1. ZnSnO3 (space group R32): DFT (PBEsol) formation energy per atom -1.61 eV per atom
2. NiAg3 (space group Pmm2): DFT (PBEsol) cell volume per atom 15.1 Å³ per atom
3. ZnO (space group F-43m), -1.5% biaxial strain in the (111) plane: PET-OMat-S (machine-learned potential) lowest optical-branch frequency at the BZ center (negative for an imaginary mode) 373.2 cm^-1
4. HfNbS4, sheet, -1% biaxial strain in its plane: DFT-LDA density of states within about 0.2 eV of the Fermi energy 0.375 states/eV per atom
5. HfSnS4 (space group I4_1/a): PET-OMat-S (machine-learned potential) Hill shear modulus 23.60 GPa, Hill-averaged Young's modulus 64.96 GPa, ΔE relative to R-3m -162.2 meV atom⁻¹
6. NbMoCSi (space group R3m): PET-MAD-S 1.6 (machine-learned potential) (remark: without LO-TO splitting) ω_max(Γ) 625 cm^-1
7. InGa2As3 (space group P3m1): DFT (PBEsol) formation energy per atom -0.25 eV per atom
8. Sb2SSeI2 (space group Pmn2_1): HSE06@PBE theoretical electronic band gap 2.09 eV
9. PbSrTi2O6 (space group P4/mmm), at 20 GPa: DFT (PBE) mh* (harmonic average over directions) 0.472 m0
10. tetragonal InTe (space group I4/mcm), +1.5% shear strain between [100] and [001]: PET-OMAD-S (machine-learned potential) total energy per atom referenced to zero strain 0.330 meV atom⁻¹, shearing stress (τ) 0.227 GPa
11. SrCaNb2O6 (space group P4/mmm): DFT (PBEsol) density of states within about 0.2 eV of the Fermi energy 0.233 states/eV per atom
12. Ni4GeSi3 (space group Pm), +2% uniaxial strain along [010]: PW91 cell volume per atom 12.7 Å³ per atom
13. Ga2ScIn3N6 (space group C2): hybrid DFT (HSE06) theoretical lowest direct band-gap energy E_dir 2.344 eV
14. GdPd3 (space group Pm-3m), +1.6% biaxial strain in the (110) plane, other dimensions held: DFT (r2SCAN) net magnetic moment μ 1.81 μ_B/atom [experimental value: unstrained GdPd3 (cubic AuCu3 type, Pm-3m): saturation moment per atom = 1.75 μB (1.8 K, isothermal magnetisation)]
15. Ba3SrTa2O9 (space group P-3m1): DFT (PBEsol) effective mass of electrons 0.73 m0
16. Ga2AlP3 (space group I-4m2), -2.4% biaxial strain in the (001) plane, other dimensions held: DFT (PBE) total energy per atom referenced to zero strain 14.81 meV atom⁻¹, mean in-plane normal stress in the tension-positive convention -4.835 GPa
17. Ge5Si7 (space group Pmm2): DFT (r2SCAN) (remark: doubtful: it includes the strain energy of another functional's geometry) formation energy per atom 0.02 eV per atom
18. 3C-SiC, +1.2% shear strain between [001] and [110]: GFN1-xTB (tight binding) mh* (harmonic average over directions) 0.725 m0, total energy per atom referenced to zero strain 0.909 meV atom⁻¹, shearing stress (τ) 2.122 GPa [experimental value: unstrained SiC (3C, F-43m): hole mass = 0.45 m_e]
19. InAlSe3 (space group R-3c), at 4 GPa: mBJ theoretical electronic band gap 0.78 eV
20. InGaS3 (space group C2/m): DFT (PBEsol) lowest optical-branch frequency at the BZ center (negative for an imaginary mode) -86.15 cm^-1
21. C15 NbCr2 (space group Fd-3m), +2% biaxial strain in the (111) plane, other dimensions held: DFT (PBE) density of states within about 0.2 eV of the Fermi energy 1.130 states/eV per atom, total energy per atom referenced to zero strain 15.49 meV atom⁻¹, mean in-plane normal stress in the tension-positive convention 9.234 GPa
22. InScAl2N4 (space group P3m1): DFT (PBE) ρ 4.333 g cm⁻³, mean distance to the closest neighbouring atom 1.973 Å, cell length a 3.333 Å, cell length c 10.75 Å, Sc-site bond length averaged over the 4 nearest neighbours 2.073 Å
23. InVCSn (space group P3m1), at 2 GPa: MACE-MPA-0 (machine-learned potential) cell volume per atom 19.2 Å³ per atom
24. CsRb2Cr2F9 (space group P6_3/mmc): DFT (r2SCAN) net magnetic moment μ 0.00 μ_B/atom
25. Ru3NiSi8 (space group R-3m), on the lattice of Co3NiSi8: DFT (PBEsol) mean distance to the closest neighbouring atom 2.283 Å, Ru-site bond length averaged over the 8 nearest neighbours 2.323 Å
26. SnSi4Ge5 (space group I-4m2), +1% uniaxial strain along [001]: GFN1-xTB (tight binding) total energy per atom referenced to zero strain 0.506 meV atom⁻¹, σ_uniaxial (tensile > 0) 0.678 GPa
27. B2 RuAl (space group Pm-3m), at 5 GPa: DFT (PBE) cell volume per atom 13.2 Å³ per atom [experimental value: RuAl (Pm-3m) at ambient pressure: volume = 13.39 Å³/atom (diffraction)]
28. HoCrTeO6 (space group P-31c): PBE+U cell length a 5.181 Å, cell length c 9.746 Å
29. cubic perovskite PbTiO3: DFT (r2SCAN) (remark: doubtful) effective mass of electrons 0.72 m0
30. Ca3SiTe (space group P-6m2): DFT (r2SCAN) formation energy per atom -0.91 eV per atom
31. SbNbTe4 (space group Cmmm): SevenNet-0 (machine-learned potential) (remark: doubtful: it relaxed to a cell whose proportions differ from the given one's by over 8%) formation energy per atom -0.12 eV per atom
32. BiI3 (space group P-3), +1.2% biaxial strain in the (0001) plane: PBE+D3(BJ) total energy per atom referenced to zero strain 0.967 meV atom⁻¹, mean in-plane normal stress in the tension-positive convention 0.284 GPa